First-principles data

- NaSrRhF6 (P312): PBEsol compression modulus 58 GPa
- potassium yttrium tetrafluoride (KYF4) (P4/mmm, no. 123): LDA compression modulus 80 GPa
- Al3PAs2 (Pmm2, no. 25): PET-OMat-S+D3(BJ) (machine-learned potential) compression modulus 78 GPa
- Sc6NiPd2Zn3 (Cmmm, no. 65): PBEsol compression modulus 100 GPa
- In2S3 (C2/m): r2SCAN compression modulus 49 GPa; vs experiment: In2S3 (I41/amd): bulk modulus 63 GPa (powder, high-pressure X-ray diffraction)
- Hf3Te2Se (R32, no. 155): HSE06 compression modulus 117 GPa
- RbCsAg3AuSb2 (Cm, no. 8): PBEsol compression modulus 26 GPa
- ordered KNa0.5Li0.5Te0.75Se0.25 (Fmm2, no. 42): PBEsol compression modulus 20 GPa